Computed values

r²SCAN predicts that pyrochlore lutetium stannate has an electronic permittivity of 4.07, a lowest optical vibration at Γ of 53 cm⁻¹ and a highest vibration at Γ, with the longitudinal shift of 764 cm⁻¹.
r²SCAN gives Cu2TeSe (space group P4mm) a density of 6.48 g/cm³, a cohesive energy of 3.27 eV/atom and a states at Fermi level of 0.635 per eV per atom.
r²SCAN+rVV10 gives rhombohedral NaInHfBr₆ (space group #146) a density of 4.73 g/cm³ and a cohesive energy of 3.60 eV/atom.
r²SCAN+D4 gives Bi2Cl (space group C2/m) a calculated band gap of 0.00 eV.
r²SCAN predicts that NaAgCl2 (space group P4/mmm) has a density of 3.88 g/cm³, an energy above competing phases of -1 meV/atom and a cohesive energy of 3.01 eV/atom.
linear response in PBEsol predicts that rhombohedral Ac₂PI (space group #166) has an electron-phonon coupling λ of 0.25.
r²SCAN predicts that trigonal Li₇Zn₅Ge₃ (space group #156) has a formation energy of -0.28 eV/atom.
r²SCAN predicts that cubic LiPtAl₂ (space group #225) has a density of 7.69 g/cm³, an energy above competing phases of -23 meV/atom, a cohesive energy of 4.50 eV/atom and a states at Fermi level of 0.23 per eV per atom.
r²SCAN predicts that orthorhombic PbLuInS₄ (space group #62) has an electronic permittivity by r2SCAN of 8.16.
derived from strained cells' stresses (r²SCAN+rVV10) predicts that rhombohedral Cs₃Au₃Sb₂ (space group #166) (temperature: 600, carriers: holes, doping: 19) has a speed of longitudinal sound of 2.1 km/s.
r²SCAN predicts that hexagonal Th₃PtCd₅ (space group #174) has a calculated band gap of 0.00 eV.
In the lab, BeO (P63mc) shows a band gap of 10.6 eV. derived from HSE06 and from r²SCAN's bands fitted to HSE06's (with spin-orbit coupling) predicts that orthorhombic beryllium monoxide (space group #58) (temperature: 300, bands: hse06, carriers: holes, doping: 19) has a calculated band gap with spin-orbit coupling of 9.40 eV.
PBEsol predicts that Th2Ir6B3 (space group Pmm2) has a volume of 14.5 Å³/atom.
PBEsol with the coupling to phonons predicts that hexagonal Ba₂ZnAlGe₂ (space group #187) has a Sommerfeld coefficient γ of 16.74 mJ/(mol K²).
HSE06 predicts that monoclinic TlBiO₂ (space group #6) has a volume of 22.2 Å³/atom.
r²SCAN predicts that orthorhombic SrNb₂O₄ (space group #57) has a density of 5.97 g/cm³, an energy above competing phases of -28 meV/atom and a cohesive energy of 6.61 eV/atom.
HSE06 gives monoclinic MgBe₂Cl₆ (space group #12) a calculated band gap of 7.26 eV.
HSE06+D3 gives BiBr3 (space group Cmcm) a magnetic moment of 0.00 μB/atom.
r²SCAN predicts that monoclinic trisodium niobate (space group #5) has a formation energy of -2.37 eV/atom.
r²SCAN predicts that monoclinic AlGeVO₆ (space group #5) has a magnetic moment of 0.00 μB/atom.
HSE06 gives tetragonal LiTeF₅ (space group #79) a calculated least direct gap of 7.27 eV.
r²SCAN+rVV10 gives SrAs (space group P-6m2) a volume of 30.6 Å³/atom.
optB86b-vdW predicts that monoclinic SnHSI (space group #12) has a density of 4.62 g/cm³ and an energy above competing phases of 26 meV/atom.
HSE06 predicts that Ba3SeS2 (space group P-3m1) has a calculated least direct gap of 3.14 eV, a density of 4.51 g/cm³ and an energy above competing phases of 4 meV/atom.
r²SCAN+rVV10 gives rhombohedral PbBi₂Se₄ (space group #160) a volume of 29.3 Å³/atom.
r²SCAN+rVV10 gives rhombohedral Bi₂MgI₂ (space group #166) a formation energy of -0.68 eV/atom.
r²SCAN+rVV10 predicts that hexagonal LiPrBr₂ (space group #194) (remark: 4f moments left out) has a magnetic moment of 0.00 μB/atom.
r²SCAN+rVV10 predicts that NaPbOCl (space group P4/nmm) has a density of 4.53 g/cm³, an energy above competing phases of 84 meV/atom and a cohesive energy of 3.72 eV/atom.
r²SCAN gives orthorhombic YIn₂ (space group #74) a density of 6.88 g/cm³, an energy above competing phases of 30 meV/atom, a cohesive energy of 3.54 eV/atom and a states at Fermi level of 0.58 per eV per atom.
HSE06 predicts that PbLaAlS4 (space group P21) has a calculated band gap of 3.44 eV.
a learned potential, quasi-harmonic to first order, on a structure that the potential relaxed and DFT didn't gives orthorhombic Ni₃Ga₄ (space group #65) a mean linear thermal expansion at 300 K by a learned potential of 14.5 10⁻⁶/K, a mean Grüneisen parameter at 300 K by a learned potential of 2.08, a thermal pressure coefficient at 300 K by a learned potential of 6.12 MPa/K, a thermal expansion along a at 300 K by a learned potential of 14.0 10⁻⁶/K, a thermal expansion along b at 300 K by a learned potential of 10.7 10⁻⁶/K and a thermal expansion along c at 300 K by a learned potential of 19.0 10⁻⁶/K.
In the lab, SmRhO3 (Pnma) shows a volume of 11.81 Å³/atom (294 K, diffraction). r²SCAN predicts that orthorhombic perovskite SmRhO₃ has a volume of 11.9 Å³/atom.